DFT results

crystal	symmetry	case	theory	result	lab value
Zr₆IrPd	I4/mmm	keeping the Ti₆IrPd lattice	HSE12s	density of electronic states g(E) within roughly 0.2 eV on either side of the Fermi level 0.528 states/eV per atom	-
BaZnSi₂N₄	I4̄	-	vdW-DF	direction-averaged hole mass m_h (harmonic mean) 1.459 m_0	-
ordered Bi₂Se₀.₅Te₂.₅	R3̄m	under uniaxial strain of +1.6% in the [11̄00] direction	GFN1-xTB (tight binding)	energy relative to the unstrained structure 0.699 meV per atom; σ_uniaxial (tensile > 0) 0.493 GPa	-
YPtSb	F-43m	-1.5% uniaxial strain along [111]	TASK	calculated min. direct gap 0.398 eV	unstrained YPtSb (F-43m): band gap = 0.16 eV (high-temperature resistivity)